Relaxed structures from a DFT study of Nb on Ge's site in GeTe (R3m)

They can include metastable forms and reference structures, such as a clean host or a free molecule. Learned potentials proposed many of the starting structures, and made any amorphous part.

A periodic cell (Ge24NbTe25, charge -2, net moment 1 μB), relaxed in HSE06:
50
Lattice="0 0 -10.8076 10.4285 6.0209 -3.6025 0 -12.0418 -3.6025" pbc="T T T"
Ge 8.503 -4.818 -14.537
Ge 6.23 -8.442 -14.414
Ge 6.233 -1.235 -14.385
Te 6.239 1.25 -12.978
Te 4.151 -9.614 -12.9
Te 6.182 -6.074 -12.884
Te 1.98 -6.043 -12.874
Te 4.127 -2.395 -12.874
Te 8.334 -2.42 -12.944
Te 10.402 1.169 -12.94
Te 8.42 4.811 -12.843
Te 0.073 -9.782 -12.671
Ge 0.043 -7.176 -10.956
Ge 4.205 -7.155 -10.924
Ge 6.108 -3.5 -10.927
Ge 8.303 -0.081 -10.901
Ge 2.071 -3.601 -10.828
Ge 4.095 -0.048 -10.805
Te 8.474 -4.96 -9.861
Te 1.856 -1.081 -9.5
Te 2.11 -8.416 -9.387
Te 8.321 2.318 -9.417
Te 6.218 -8.365 -9.267
Te 4.141 -4.74 -9.328
Te 6.169 -1.181 -9.339
Te 10.376 -1.219 -9.329
Ge 8.52 4.74 -7.637
Ge 0.096 -9.554 -7.47
Nb 9.952 -5.696 -7.499
Ge 4.366 -9.475 -7.441
Ge 8.671 -3.397 -7.449
Ge 0.035 -2.468 -7.273
Ge 2.223 1.225 -7.287
Ge 2.02 -6.048 -7.175
Ge 6.95 -5.673 -7.227
Ge 4.187 -2.471 -7.161
Ge 10.313 1.17 -7.118
Ge 6.229 1.256 -7.138
Te 2.069 -3.611 -5.7
Te 0.074 -0.049 -5.733
Te 10.353 3.787 -5.686
Te 1.774 -10.837 -5.595
Te 4.089 -7.212 -5.612
Te 4.215 0.014 -5.636
Te 8.31 0.053 -5.628
Te 6.145 -3.62 -5.463
Ge 2.227 -8.318 -3.772
Ge 4.283 -4.83 -3.739
Ge 8.313 2.257 -3.727
Ge 2.022 -1.139 -3.55

A periodic cell (Ge24NbTe25, charge -2, net moment 1 μB), relaxed in DD-RSH-CAM:
50
Lattice="0 0 -10.8076 10.4285 6.0209 -3.6025 0 -12.0418 -3.6025" pbc="T T T"
Ge 8.483 -4.823 -14.531
Ge 6.232 -8.441 -14.432
Te 6.23 1.247 -12.951
Te 4.153 -9.608 -12.883
Te 6.188 -6.064 -12.868
Te 1.986 -6.034 -12.863
Te 4.12 -2.394 -12.853
Te 8.334 -2.415 -12.925
Te 10.402 1.174 -12.922
Te 8.425 4.81 -12.815
Te 0.08 -9.787 -12.663
Ge 0.034 -7.172 -10.965
Ge 4.205 -7.158 -10.939
Ge 6.114 -3.504 -10.927
Ge 8.305 -0.078 -10.922
Ge 2.076 -3.598 -10.846
Ge 4.12 -0.031 -10.839
Te 8.469 -4.964 -9.85
Te 1.851 -1.07 -9.5
Te 2.115 -8.417 -9.374
Te 8.304 2.305 -9.389
Te 6.23 -8.361 -9.254
Te 4.15 -4.739 -9.303
Te 6.176 -1.175 -9.331
Te 10.379 -1.218 -9.311
Ge 8.509 4.725 -7.645
Ge 0.099 -9.553 -7.487
Ge 4.345 -9.495 -7.46
Nb 9.953 -5.699 -7.489
Ge 8.654 -3.376 -7.447
Ge 6.949 -5.692 -7.251
Ge 0.051 -2.465 -7.298
Ge 2.222 1.212 -7.308
Ge 2.021 -6.05 -7.193
Ge 4.184 -2.47 -7.186
Ge 6.231 1.261 -7.171
Ge 10.312 1.168 -7.138
Te 2.074 -3.612 -5.688
Te 0.074 -0.047 -5.72
Te 10.345 3.783 -5.651
Te 1.778 -10.833 -5.58
Te 4.112 -7.211 -5.607
Te 4.205 0.002 -5.603
Te 8.308 0.039 -5.615
Te 6.149 -3.619 -5.469
Ge 2.222 -8.315 -3.795
Ge 4.267 -4.828 -3.748
Ge 8.318 2.272 -3.747
Ge 6.223 -1.229 -3.596
Ge 2.034 -1.144 -3.574
